Simulation summary

1. AgPO3 (space group Fd-3m, no. 227): DFT (PBEsol) shear modulus (Hill average) 89.76 GPa, Young's modulus (Hill average) 237.6 GPa, elastic constant C11 318.9 GPa, elastic constant C12 177.0 GPa, elastic constant C44 105.1 GPa
2. CuAu-ordered GaAs0.5Sb0.5: r²SCAN+D3(BJ) shear modulus (Hill average) 40.08 GPa, Young's modulus (Hill average) 99.54 GPa, elastic constant C11 121.1 GPa, elastic constant C12 23.17 GPa, elastic constant C13 44.53 GPa
3. SrZrO3 (space group Pm-3m, no. 221), keeping the SrRuO3 lattice: DFT (PBE) shear modulus (Hill average) 124.0 GPa, Young's modulus (Hill average) 324.7 GPa, elastic constant C11 576.3 GPa, elastic constant C12 136.6 GPa, elastic constant C44 82.92 GPa [measured: unstrained SrZrO3 (perovskite, Pnma): Young's modulus 170 GPa]
4. In2ScAlO4 (space group P-3m1, no. 164): DFT (r2SCAN) (remark: doubtful) shear modulus (Hill average) 73.47 GPa, Young's modulus (Hill average) 187.5 GPa, elastic constant C11 251.0 GPa, elastic constant C12 91.68 GPa, elastic constant C13 48.35 GPa, elastic constant C33 386.9 GPa
5. GeSnO2 (space group P4mm): DFT (r2SCAN) shear modulus (Hill average) 23.27 GPa, Young's modulus (Hill average) 58.96 GPa, elastic constant C11 110.1 GPa, elastic constant C12 106.6 GPa, elastic constant C13 8.80 GPa
6. ordered Ga0.5Al0.5As (space group P3m1, no. 156): GFN1-xTB (tight binding) shear modulus (Hill average) 29.42 GPa, Young's modulus (Hill average) 76.10 GPa, elastic constant C11 104.6 GPa, elastic constant C12 46.40 GPa, elastic constant C13 31.64 GPa, elastic constant C33 124.2 GPa
7. AlSb (space group F-43m): DFT (PBE) shear modulus (Hill average) 28.95 GPa, Young's modulus (Hill average) 72.64 GPa, elastic constant C11 76.54 GPa, elastic constant C12 35.73 GPa, elastic constant C44 36.59 GPa [measured: shear modulus 31.1 GPa (zincblende, isotropic polycrystal average), Young's modulus 79.4 GPa (zincblende, isotropic polycrystal average), C11 87.7 GPa, C12 43.4 GPa (single crystal, 300 K), C44 41.55 GPa (sphalerite, 300 K, ultrasonic wave propagation)]
8. Ga4P2AsSb (space group P-42m, no. 111), keeping the In4P2AsSb lattice: DFT (PBE) (remark: doubtful) shear modulus (Hill average) 25.25 GPa, Young's modulus (Hill average) 50.83 GPa, elastic constant C11 46.24 GPa, elastic constant C12 4.75 GPa, elastic constant C13 0.61 GPa, elastic constant C33 50.01 GPa
9. LiZnBiS4 (space group I-4), at 0.5 GPa: DFT (PBE) shear modulus (Hill average) 11.48 GPa, Young's modulus (Hill average) 29.41 GPa, elastic constant C11 29.64 GPa, elastic constant C12 12.62 GPa, elastic constant C13 22.08 GPa
10. w-InN: DFT (r2SCAN) shear modulus (Hill average) 56.42 GPa, Young's modulus (Hill average) 149.2 GPa, elastic constant C11 223.1 GPa, elastic constant C12 110.6 GPa, elastic constant C13 91.44 GPa, elastic constant C33 227.5 GPa [measured: C12 104 GPa (298 K); InN (P63mc): C11 225 GPa (film, grazing-incidence inelastic x-ray scattering), C13 108 GPa (film, grazing-incidence inelastic x-ray scattering), C33 265 GPa (film, grazing-incidence inelastic x-ray scattering)]
11. LiCaAuAl (space group F-43m, no. 216): SevenNet-l3i5 (machine-learned potential) shear modulus (Hill average) 13.10 GPa, Young's modulus (Hill average) 36.19 GPa, elastic constant C11 64.90 GPa, elastic constant C12 43.83 GPa, elastic constant C44 15.15 GPa, Poisson's ratio (Hill average) 0.381
12. rock salt PbSe: DFT-LDA shear modulus (Hill average) 33.02 GPa, Young's modulus (Hill average) 83.47 GPa, elastic constant C11 152.3 GPa, elastic constant C12 12.20 GPa, elastic constant C44 18.89 GPa [measured: shear modulus 25.4 GPa, Young's modulus 65.2 GPa (300 K, from measured sound speeds, ultrasonic pulse-echo), C11 124 GPa (cubic), C12 19.3 GPa (rock salt, 298 K), C44 15.9 GPa (300 K)]